## spinel MnGa2O4
r2SCAN results
remark: not the ground state
net spin moment: 0.71 μB per atom

## Ga4Al3P7 (#44), neutral P vacancy (VP) (site 1 of 4), supercell size: 28 atoms, reference: pure elements
HSE06 results
remark: doubtful: it includes the strain energy of another functional's geometry
formation energy: 4.27 eV

## KAgRuF6 (#149), neutral interstitial K (K_i), 27-atom host supercell
r2SCAN+D3(BJ) results
net μ_spin per cell: 5 μB
maximum spin magnetic moment on a single atom: 1.137 μB

## MgAuSe2O6 (#2), neutral O vacancy (VO) (2-fold site), 30-atom host supercell
r2SCAN-L results
remark: doubtful: the average over energy may be far from the value at the Fermi level itself, and can even change the other way
average DOS within approximately ±0.4 eV of the Fermi level: 0.173 states/eV per atom

## VW4Sn (Amm2)
r2SCAN results
volume per atom: 16.1 Å^3/atom

## Pt6AlIn (#225)
r2SCAN results
calculated energy gap: 0.00 eV

## Pd2Te3 (#166), neutral interstitial Pd (Pd_i), 35-atom host supercell
PBEsol results
average DOS within approximately ±0.4 eV of the Fermi level: 0.523 states/eV per atom

## TaV3Pd4 (#107)
r2SCAN results
ΔEf: -0.23 eV atom⁻¹

## MgCdIn4O8 (#160), neutral O vacancy (VO) (next to 3 In and 1 Mg), supercell size: 28 atoms, reference: pure elements
SOGGA results
remark: doubtful: it includes the strain energy of another functional's geometry
formation energy: 4.30 eV

## NbMo2C3 (P-62c)
PBEsol results
average DOS within approximately ±0.4 eV of the Fermi level: 0.450 states/eV per atom
GH: 202.7 GPa
Hill-averaged Young's modulus: 507.8 GPa
frequency of the highest optical mode at Γ in the computed cell: 721.8 cm^-1
ΔH_mix relative to MoC (P-6m2) and NbC (P-6m2): 3.602 meV/atom
Poisson's ratio νH in the Hill approximation: 0.252

## Ti2Ni-type Hf2Rh, neutral Rh vacancy (VRh), 24-atom host supercell
PBEsol results
average DOS within approximately ±0.4 eV of the Fermi level: 0.961 states/eV per atom

## Mg2TaPt3 (#123)
r2SCAN results
lattice parameter a: 2.895 angstrom
lattice parameter c: 11.24 angstrom
density ρ: 14.35 g/cm³
average nearest-neighbor distance: 2.762 angstrom
minimum distance between any two atoms: 2.724 angstrom

## YSeO3F (P21/m), (010) surface, 3.5 Å film
rev-vdW-DF2 results
ionization potential (IP): 6.47 eV

## BaCrO4(001) surface (#63), d_slab = 11.9 Å
PBEsol results
calculated direct band gap: 2.450 eV
measured: bulk BaCrO4 (Pnma): band gap = 2.63 eV (powder, UV-visible diffuse reflectance)

## Ir3Rh3Al8 (#6)
LDA results
remark: doubtful: it includes the strain energy of another functional's geometry
ΔEf: -0.88 eV atom⁻¹

## Hf2MnFeIr2Al2 (P-4m2), V substituting for Mn, 1 in 4
r2SCAN results
average DOS within approximately ±0.4 eV of the Fermi level: 0.453 states/eV per atom
spin polarization near the Fermi level: 19.66 %
net μ_spin per cell: 17.73 μB
maximum spin magnetic moment on a single atom: 3.917 μB

## MgY3Ag4 (P4/mmm), Cu substituting for Ag, 1 in 16
LDA results
remark: doubtful: it includes the strain energy of another functional's geometry
substitutional energy: 0.38 eV

## Hf4MoC5 (#166), neutral C vacancy (VC) (site 2 of 3), supercell size: 30 atoms, reference: pure elements
HSE06 results
remark: doubtful: it includes the strain energy of another functional's geometry
formation energy: 1.45 eV

## CeIr2Sn2 (#129)
r2SCAN results
average DOS within approximately ±0.2 eV of the Fermi level: 0.618 states/eV per atom
spin polarization near the Fermi level: 19.92 %
maximum spin magnetic moment on a single atom: 0.980 μB

## BaPt3(11-20) surface (#166), d_slab = 9.1 Å
HSEsol+SOC results
workfunction: 3.81 eV

## Al4PAs3(11-20) surface (#156), d_slab = 4.0 Å
SCAN+rVV10 results
ionization potential (IP): 6.01 eV

## Sc4GaC2Bi (#187), neutral Bi vacancy (VBi), 32-atom host supercell
HSE12s results
average DOS within approximately ±0.4 eV of the Fermi level: 0.272 states/eV per atom

## Ti6MoWSi8 (#65)
r2SCAN results
density ρ: 5.698 g/cm³
average nearest-neighbor distance: 2.567 angstrom
lattice parameter a: 7.037 angstrom
lattice parameter b: 8.746 angstrom
lattice parameter c: 7.498 angstrom
average distance from Mo to its 12 nearest neighbors: 2.753 angstrom

## TiB (#62), Ga replacing B (GaB), doped with 25% gallium
PBEsol+DMFT results
largest screened d-shell local moment in the paramagnetic phase: 0.125 μB
highest instantaneous on-site magnetic moment of the d electrons: 1.597 μB